Computed values

* ordered InP0.5As0.5 (Cm), uniaxially strained by +2% along [100]: GGA-PBE lattice parameter along the a axis 22.76 Å, cell length b 4.268 Å, unit-cell edge length c 7.450 Å, density 4.927 g/cm³, nearest-neighbor distance averaged over all atoms 2.621 Å, shortest P nearest-neighbour distance 2.590 Å
* Mo3P5TaW (P3m1), biaxial ε∥ = -1.6%, (10-10) plane: GGA-PBEsol near-Fermi-level density of states (DOS, window half-width ≈ 0.2 eV) 0.399 states/eV per atom, strain energy per atom 11.58 meV/atom, average in-plane stress (tensile positive) -7.872 GPa
* InNbS4 (I-4): r2SCAN+D3(BJ) ΔHf -0.84 eV/atom
* Al3CoIr2 (C2/m), uniaxially strained by +2.4% along [010]: GGA-PBEsol maximum spin magnetic moment on a single atom 0.181 Bohr magnetons, strain energy per atom 6.461 meV/atom, tension-positive uniaxial stress 6.799 GPa
* NbSeTe, atomically thin sheet: WC (remark: doubtful) E_vac − EF 5.32 eV
* CaGa2Ti2 (P4/nmm), fixed CaTi2Pb2 cell: GGA-PBE maximum spin magnetic moment on a single atom 1.352 Bohr magnetons
* MnSe (P63/mmc), +1.5% biaxial strain in the (10-10) plane: GGA-PBEsol V/N 18.0 Å³/atom [measured: unstrained MnSe (P63mc): volume = 24.70 Å³/atom (diffraction)]
* calcium iodide, atomically thin sheet: HSE06@PBE IP 7.36 eV